DFT results

mitrofanovite Pt₃Te₄ in R3̄m, rhombohedral by r2SCAN+D4 -> shear modulus G 34 GPa, Young's modulus 86 GPa
tetragonal Cu1 Mn1 S2 Tl1 in I4̄m2, tetragonal by r²SCAN -> shear modulus G 17 GPa, Young's modulus 46 GPa
orthorhombic Hg1 Mg1 Se2 in Pmn2₁, orthorhombic by r²SCAN -> shear modulus G 15 GPa, Young's modulus 42 GPa
tetragonal Ca2 Cl1 Fe1 O3 in P4/nmm, tetragonal by r²SCAN -> shear modulus G 44 GPa, Young's modulus 108 GPa
tetragonal Al2 Sn1 Te1 in I4̄2d, tetragonal by r²SCAN -> shear modulus G 26 GPa, Young's modulus 66 GPa
Co5Rh in Cm by PBEsol -> shear modulus G 117 GPa, Young's modulus 302 GPa
orthorhombic Ag2 Hg1 S1 Se3 Si1 in Pmn2₁, orthorhombic by r2SCAN+rVV10 -> shear modulus G 13 GPa, Young's modulus 36 GPa
NaBeSb in P63/mmc by r²SCAN -> shear modulus G 27 GPa, Young's modulus 65 GPa
trigonal Ge2 Mg2 Sc1 in P3̄m1, trigonal by r²SCAN -> shear modulus G 35 GPa, Young's modulus 88 GPa
TiW7 in P4/mmm by r²SCAN -> shear modulus G 134 GPa, Young's modulus 348 GPa
tetragonal Ba1 O4 Pd2 in I4₁/a, tetragonal by r²SCAN -> shear modulus G 25 GPa, Young's modulus 68 GPa
rhombohedral Mg1 O3 Sn1 in R3c, rhombohedral by r²SCAN -> shear modulus G 99 GPa, Young's modulus 250 GPa
tetragonal Ca1 Cd2 Hg1 Se4 in I4̄2m, tetragonal by r2SCAN+rVV10 -> shear modulus G 9 GPa, Young's modulus 26 GPa
cubic Ga4 Ni4 Y3 in I4̄3m, cubic by r²SCAN -> shear modulus G 38 GPa, Young's modulus 103 GPa
orthorhombic Al1 Y4 Zn3 in Pmmm, orthorhombic by r²SCAN -> shear modulus G 42 GPa, Young's modulus 103 GPa
monoclinic Co1 Sb1 Te1 in P2/m, monoclinic by r2SCAN+rVV10 -> shear modulus G 68 GPa, Young's modulus 166 GPa
Zr5C4O in R-3m by r²SCAN -> shear modulus G 154 GPa, Young's modulus 375 GPa
monoclinic Ba1 Co1 N2 Sr1 in C2/m, monoclinic by r²SCAN -> shear modulus G 19 GPa, Young's modulus 52 GPa
Hf2O in Pnnm by r²SCAN -> shear modulus G 119 GPa, Young's modulus 293 GPa
tetragonal Hf4 Mg1 N5 in I4/m, tetragonal by r²SCAN -> shear modulus G 182 GPa, Young's modulus 443 GPa
orthorhombic Co1 Nb1 Ru2 in Amm2, orthorhombic by r²SCAN -> shear modulus G 93 GPa, Young's modulus 248 GPa
orthorhombic Ni3 Sc2 in Cmce, orthorhombic by r²SCAN -> shear modulus G 37 GPa, Young's modulus 100 GPa
cubic Cd1 O4 Zn3 in P4̄3m, cubic by r2SCAN+rVV10 -> shear modulus G 29 GPa, Young's modulus 82 GPa
tetragonal Ru1 Sn2 in I4/mcm, tetragonal by r²SCAN -> shear modulus G 69 GPa, Young's modulus 177 GPa
orthorhombic Co3 Ga1 Mn2 in Cmmm, orthorhombic by r²SCAN -> shear modulus G 100 GPa, Young's modulus 249 GPa
tetragonal Cu1 In8 La2 in P4/mmm, tetragonal by r²SCAN -> shear modulus G 26 GPa, Young's modulus 67 GPa
tetragonal Mo5 Ta6 Ti1 in P4/mmm, tetragonal by r2SCAN+rVV10 -> shear modulus G 52 GPa, Young's modulus 144 GPa
hexagonal Hf1 Sc1 Sn1 in P6₃/mmc, hexagonal by r²SCAN -> shear modulus G 49 GPa, Young's modulus 126 GPa
rutile MnF₂ by r²SCAN -> shear modulus G 29 GPa, Young's modulus 79 GPa; vs measured: shear modulus = 29.99 GPa (rutile, 293 K, Hill average of single-crystal constants, pulse ultrasonic)
GaPO4 in I-4 by PBEsol -> shear modulus G 19 GPa, Young's modulus 46 GPa
CsCl-type YbRu by r²SCAN -> shear modulus G 48 GPa, Young's modulus 127 GPa
chalcopyrite CuInSe₂ by r2SCAN+rVV10 -> shear modulus G 23 GPa, Young's modulus 61 GPa; vs measured: shear modulus = 21.81 GPa (polycrystal, 295 K, from pulse-echo speeds of sound), Young's modulus = 68.8 GPa (chalcopyrite, ultrasound)